matlockite-type strontium fluorochloride in P4/nmm, #129 | optB88-vdW | B0 55 GPa [lab value: bulk modulus = 53.7 GPa]
tetragonal sodium borohydride in P42/nmc, #137 | MS2 | B0 22 GPa [lab value: bulk modulus = 22.2 GPa (tetragonal)]